lithium metathioborate (LiBS2) (I-42d) by DFT-r2SCAN -> atomic volume 15 Å3/atom
Mg2Cd2S3Se (P3m1) by HISS -> calculated minimum direct band gap 2.768 eV
tricalcium tungstate (Ca3WO6) (C2/m) by DFT-HSE06 -> formation energy -2.8 eV per atom; vs lab value: Ca3WO6 (P21/c): formation enthalpy -2933 kJ/mol, or -3.0399 eV/atom (298 K)
Sc2AlInO6 (P2_1/c) by DFT-r2SCAN -> atomic volume 11 Å3/atom
barium zincate (BaZnO2) (Cmcm) by rigid-ion Morse (force field) -> atomic volume 15 Å3/atom; vs lab value: BaZnO2 (P3121): volume 16.84 Å³/atom (diffraction)
Sr2PtZn (R3m) by DFT (LDA) -> formation energy -0.6 eV per atom
Ti3InSi2 (P4/mmm), on the lattice of Ti3InAl2 by DFT (LDA) -> calculated bandgap 0.0 eV
chalcopyrite cadmium tin phosphide (I-42d), +6.75% shear strain between [001] and [100] by DFT-r2SCAN -> E_strained − E_unstrained 15.64 meV atom⁻¹, shear component of the stress tensor 2.910 GPa
K2CaPbBr6 (R3) by DFT-PBEsol -> Debye temperature ΘD from the average sound velocity 134.0 K
TiFeCoSi (F-43m), +0.75% biaxial strain in the (001) plane by LAK -> average DOS within approximately ±0.2 eV of the Fermi level 0.409 states/eV per atom, mean Fermi velocity ⟨vF⟩ 2.837 10⁵ m/s, electron spin polarization in an energy window around EF 96.22 %, maximum local spin moment 0.876 Bohr magnetons, E_strained − E_unstrained 1.104 meV atom⁻¹, mean biaxial stress (tension positive) 1.993 GPa
Be2Cd2S3Se (P3m1) by DFT-PBEsol -> me* 0.18 m_0
magnesium sulphate (MgSO4) (Cmcm), at 7.5 GPa by DFT-PBEsol -> Debye temperature ΘD from the average sound velocity 672.4 K
Cu2GaAlS2Se2 (C2) by MN12-SX -> calculated bandgap 2.2 eV
FeSi-type PtAl by PBEsol+SOC -> average DOS within approximately ±0.2 eV of the Fermi level 0.209 states/eV per atom
B2 CoFe, -2.4% biaxial strain in the (110) plane by DFT-HSE06 -> calculated bandgap 0.0 eV; vs lab value: unstrained CoFe (phase not stated): band gap 0 eV (metallic, no gap)
Ta2W2Re (I4mm) by HISS+SOC -> atomic volume 16 Å3/atom